Calculated properties

GGA-PBE gives La<sub>4</sub>Ni<sub>3</sub>O<sub>10</sub> (Cmce, #64) a volume of 12.4 Å³ per atom. Measurements on it find a volume of 12.16 Å³/atom (diffraction).
PBE+D3 gives CaFe4Sb12 (Im-3) a volume of 22.0 Å³ per atom.
AM05 predicts that V<sub>2</sub>AlC MAX phase has a volume of 11.7 Å³ per atom.
AM05 predicts that Fe2GeO4 (Fd-3m) has a volume of 10.4 Å³ per atom. Experimentally, Fe2GeO4 (Fd-3m) has a volume of 10.63 Å³/atom (diffraction).
BLYP predicts that Heusler Ru<sub>2</sub>MnGa (Fm-3m, #225) has a volume of 14.1 Å³ per atom.
r2SCAN+D3 predicts that Mn<sub>5</sub>Si<sub>3</sub>O<sub>12</sub> garnet (remark: D3 may have made this false) has a volume of 10.2 Å³ per atom. When Mn5Si3O12 (Ia-3d) is measured, the volume is 10.40 Å³/atom (diffraction).
rVV10 gives K<sub>3</sub>B<sub>6</sub>O<sub>10</sub>Br (R3m, #160) a volume of 13.2 Å³ per atom. Experiment gives it a volume of 13.12 Å³/atom (296 K, diffraction).
HSEsol gives NaCl-type YbS a volume of 22.3 Å³ per atom. When it is measured, the volume is 22.87 Å³/atom (diffraction).
vdW-DF2 gives Mn5Si3-type Y<sub>5</sub>Si<sub>3</sub> a volume of 25.8 Å³ per atom.
rev-vdW-DF2 gives D024 ZrPd<sub>3</sub> (P6<sub>3</sub>/mmc, #194) a volume of 16.0 Å³ per atom. Experimentally, it has a volume of 15.74 Å³/atom (diffraction).
PBE+U predicts that KFeO<sub>2</sub> (Pbca, #61) has a volume of 16.4 Å³ per atom. Experimentally, it has a volume of 15.55 Å³/atom (diffraction).
RPBE gives Ni2VGa (Fm-3m) a volume of 12.5 Å³ per atom. As measured, it has a volume of 12.23 Å³/atom (diffraction).